PBE run on WSSe (P-6m2) finished: computed band gap = 0.86 eV; vs experimental value: WSSe (P3m1): optical gap 1.84 eV (film, 1 layer, photoluminescence band centre)
LDA run on V4Zn5 (I4/mmm), +1.6% biaxial strain in the (001) plane, other dimensions held finished: computed band gap = 0.00 eV
PBEsol run on Y2InGaS6 (P-6m2), at 4.5 GPa finished: computed band gap = 0.40 eV
r2SCAN run on Y5Al3N8 (C2/m) finished: computed band gap = 1.42 eV
GW (G0W0 from PBE) run on w-BN (P63mc) finished: computed band gap = 6.70 eV; vs experimental value: BN (h-BN, P63/mmc): band gap 6.1 eV
RPBE run on B2NP (P3m1) finished: computed band gap = 0.52 eV
HSE06@PBE run on HgClI (P-4m2), +4.5% shear strain between [100] and [001] finished: computed band gap = 1.65 eV
PBE run on FeCo3PtNi3 (P-4m2), +1.6% uniaxial strain along [001] finished: computed band gap = 0.00 eV
optB88-vdW run on PtAgCuAl (Pmmm), -0.5% uniaxial strain along [010] finished: computed band gap = 0.00 eV
PBE run on Zr2Ni8AgGa (R3m), -3% biaxial strain in the (0001) plane finished: computed band gap = 0.00 eV
PBE+D3(BJ) run on TiPt2Se3S3, nanosheet (remark: doubtful: the gap is so narrow that the bands may be crossed or inverted) finished: computed band gap = 0.05 eV
HSE06@PBE run on Ga3AlP2Sb2 (Pmm2) (remark: doubtful: the step to a band edge, which was taken from another method's bands, may not hold here) finished: computed band gap = 0.85 eV
HSE06@PBE run on B6N5P (Cm), -2% biaxial strain in the (010) plane finished: computed band gap = 2.56 eV
r2SCAN run on K4PbO4 (P-1) finished: computed band gap = 2.22 eV
HSE06@PBE run on trigonal Se, +1% uniaxial strain along [11-20] finished: computed band gap = 1.54 eV; vs experimental value: unstrained Se (gray, helical chains, P3121): band gap 1.84 eV
r2SCAN run on Nb2IrCo (P4/mmm) finished: computed band gap = 0.00 eV